First-principles data

Q: What does HISS give for ordered In₀.₂₅Al₀.₇₅P in Cm, #8?
A: The calculated band gap is 2.73 eV.

Q: What does DFT (PBEsol) give for Fe substituting for Ni in PdCo2NiGe2 in P3m1 (1 in 6)?
A: The density of states within about 0.4 eV of the Fermi level is 0.812 states/eV per atom, the spin polarisation near the Fermi level is -16.06 % and the largest spin moment on one atom is 0.815 μB.

Q: What does DFT (PBEsol) give for a Fe_{Pd} center (site 2 of 2) in PtPd₃Te₈ in P3̄m1, #164 (1 out of 9)?
A: The substitution energy is 0.76 eV.

Task: estimate the HISS result for the (101) face of B11 TiAg in P4/nmm, #129 (thickness t = 8.1 Å) (remark: doubtful: it includes the strain energy of another functional's geometry).
Answer: surface energy 1.91 J/m²

Task: estimate the DFT (r2SCAN) result for Cd substituting for In in InAl4P3Sb2 in R3m (1 in 4).
Answer: substitution energy 0.53 eV

Task: estimate the DFT-LDA result for PbAtI in Cm, #8.
Answer: mean electron mass 0.22 electron masses

Q: What does TASK give for the (100) face of AgZnAsO₄ in I4̄, #82 (thickness t = 5.0 Å)?
A: The ionization potential is 6.45 eV.

Task: estimate the hybrid DFT (HSE06) result for a Pb_{La} center (site 1 of 2) in bixbyite La₂O₃ (1 out of 16) (remark: doubtful: it includes the strain energy of another functional's geometry).
Answer: substitution energy 7.51 eV

Task: estimate the DFT (PBEsol) result for CsLiTlBi in R3m, #160 (remark: without LO-TO splitting).
Answer: top optical phonon 313 cm⁻¹

Task: estimate the r2SCAN+D3(BJ)-ATM result for the (100) face of TiPd₂Sn in I4/mmm, #139 (thickness t = 8.5 Å).
Answer: work function 4.48 eV

Task: estimate the DFT (PBEsol) result for a Si_{Ni}⁰ center in CoNiCuSi in F4̄3m, #216 (32 atoms per supercell).
Answer: density of states within about 0.4 eV of the Fermi level 0.641 states/eV per atom, spin polarisation near the Fermi level -3.80 %, net spin moment of the cell 1.847 μB and largest spin moment on one atom 0.274 μB

Experimentally, ZnGeN2 (Pna21) has a volume of 11.40 Å³/atom (diffraction).
Task: estimate the hybrid DFT (HSE06) result for β-NaFeO2-type ZnGeN₂.
Answer: volume 11.4 Å³ per atom

Task: estimate the DFT (r2SCAN) result for a Te_{Se}⁰ center in ordered Mg₀.₂₅Zn₀.₇₅Se₀.₂₅Te₀.₇₅ in Cm, #8 (32 atoms per supercell).
Answer: calculated widest gap near the Fermi level 1.674 eV and calculated gap between filled and empty levels 1.674 eV

Task: estimate the MACE-MPA-0 (machine-learned potential) result for V₂Pd₃ in Cmcm, #63.
Answer: bulk modulus 147 GPa

Task: estimate the r2SCAN+D3(BJ) result for a sheet of 1T-TiSSe in P3m1 (1 layer).
Answer: density of states within about 0.2 eV of the Fermi level 0.227 states/eV per atom

Task: estimate the DFT (r2SCAN) result for a Ge_{V} center in Ca₃V₂O₈ in C2/m, #12 (1 out of 8).
Answer: net spin moment of the cell 1 μB and largest spin moment on one atom 0.666 μB

Experiment gives undoped Na4MgGe2Se6 (C2) a band gap of 2.53 eV.
Q: What does PBE0 give for a K_{Na} center (site 4 of 4) in Na₄MgGe₂Se₆ in C2, #5 (1 out of 8)?
A: The calculated widest gap near the Fermi level is 3.455 eV and the calculated gap between filled and empty levels is 3.455 eV.

Q: What does DFT (r2SCAN) give for a V_{Al}⁰ center (site 2 of 3) in ordered In₀.₂₅Ga₀.₂₅Al₀.₅P in P4̄m2, #115 (pure-element reservoirs, 32-atom supercell)?
A: The defect formation energy is 4.29 eV.

Task: estimate the MS-B86bl result for Sc₂Ga₂Al in P4/mbm, #127.
Answer: density of states within about 0.4 eV of the Fermi level 0.474 states/eV per atom

Task: estimate the DFT (r2SCAN) result for Ta₂WSi₂ in P4/mbm, #127.
Answer: density of states within about 0.2 eV of the Fermi level 0.480 states/eV per atom

Task: estimate the r2SCAN+SOC result for Ti₂RhPtAg₂Al₂ in P4̄m2, #115.
Answer: density of states within about 0.4 eV of the Fermi level 0.555 states/eV per atom

Task: estimate the DFT (r2SCAN) result for a neutral Cr vacancy in Nb2Cr3Si in P63/mmc (36-atom cell, from the pure elements).
Answer: defect formation energy 3.12 eV

Q: What does N12 give for Sc₂TiSnN in P4/mmm, #123?
A: The density of states within about 0.4 eV of the Fermi level is 0.846 states/eV per atom.

Task: estimate the MS-B86bl result for the (100) face of PtAg₂ in P2/m, #10 (thickness t = 13.9 Å).
Answer: work function 4.67 eV